{"compound": "Cs3Bi2Br9", "space_group": "P-3m1", "system": "+3% biaxial strain in the (0001) plane", "method": "r2SCAN", "cell volume per atom [Å³ per atom]": 41.3, "experiment": "unstrained Cs3Bi2Br9 (P-3m1): volume = 38.79 Å³/atom (diffraction)"}
{"compound": "orthorhombic NbWO₅", "space_group": "Amm2, #38", "method": "r2SCAN", "cell volume per atom [Å³ per atom]": 13.5}
{"compound": "triclinic HgGaBr₄", "space_group": "P1̄, #2", "system": "under 6 GPa pressure", "method": "rVV10", "cell volume per atom [Å³ per atom]": 25.7}
{"compound": "CrRu2In", "space_group": "R-3m", "method": "PBEsol", "remark": "not the ground state", "cell volume per atom [Å³ per atom]": 14.4}